Calculated properties

Compound	Symmetry	Case	Theory	Remark	Result	experimental value
GaBSb2	R3m	-	GGA-PBEsol	doubtful	average DOS within approximately ±0.2 eV of the Fermi level 0.066 states/eV per atom	-
Co10NiIr	P3m1	-	WC	-	average DOS within approximately ±0.4 eV of the Fermi level 1.056 states/eV per atom; near-EF spin polarization -46.18 %; largest local spin magnetic moment μ_spin 1.754 μ_B	-
Bi2Te3	-	two-dimensional crystal, uniaxial Δa/a0 = +2%, with a the shortest lattice vector	RPBE+D3	-	E_vac − E_VBM 5.31 eV	-
Co4Pd	Cmcm	-	MEAM (force field)	-	bulk modulus B 233 GPa	-
MgGeAs2	P3m1	-	r²SCAN	-	volume per atom 25.2 Å3/atom	-
ordered Sn0.5Ge0.5S	R-3m	-	GGA-PBE	-	lowest ω_opt(Γ) (< 0 if imaginary) -90.72 cm-1	-
Pt3Te2	-	two-dimensional crystal	GGA-PBE	-	lowest ω_opt(Γ) (< 0 if imaginary) -25.22 cm-1	-
Nb3Mo3AgAl	Pmm2	-	PET-OMat-S (machine-learned potential)	-	Hill-averaged shear modulus GH 52.39 GPa; Hill-averaged Young's modulus 142.4 GPa; Poisson's ratio (Hill) 0.359; aggregate compressional wave velocity VP 5.253 km s⁻¹; aggregate shear-wave velocity VS 2.461 km s⁻¹; Debye temperature from elastic constants 321.9 K	-
Li4PCl	R-3m	-1% biaxial strain in the (0001) plane	DFT-LDA	doubtful	hole eff. mass (directional harmonic avg.) 0.448 m₀	-
C15 MgZn2	Fd-3m	-3% biaxial strain in the (001) plane	PET-OMAD-S (machine-learned potential)	-	E_strain 9.739 meV/atom; mean in-plane normal stress in the tension-positive convention -3.405 GPa	-
MgB2ZrO6	R-3	-	GGA-PBE	doubtful	CBM effective mass 2.69 m₀	-
PtS2	P-3m1	-	PBE+D3(BJ)	without LO-TO splitting	maximum zone-center phonon frequency (no LO-TO splitting) 330 cm-1	PtS2 (P-3m1): highest zone-centre phonon = 343 cm⁻¹ (film, Raman)
ordered W0.125Mo0.875N	P3m1	-	MACE-MPA-0 (machine-learned potential)	-	elastic constant C44 198.8 GPa; Poisson's ratio (Hill) 0.275; aggregate compressional wave velocity VP 7.912 km s⁻¹; aggregate shear-wave velocity VS 4.411 km s⁻¹; Debye temperature from elastic constants 680.0 K	-
B5AsSb4	R3m	-	PET-OMAD-S (machine-learned potential)	-	lowest ω_opt(Γ) (< 0 if imaginary) 59.51 cm-1	-
Cu4GaTaO8	I-4m2	-	DFT-LDA	doubtful: the run may have ended in a false, metastable or unconverged electronic or spin state	average DOS within approximately ±0.4 eV of the Fermi level 0.601 states/eV per atom; largest local spin magnetic moment μ_spin 0.000 μ_B	-
Mo3ReS5Se3	P3m1	-	r²SCAN+rVV10	-	average DOS within approximately ±0.4 eV of the Fermi level 0.198 states/eV per atom; near-EF spin polarization 43.85 %; largest local spin magnetic moment μ_spin 0.532 μ_B	-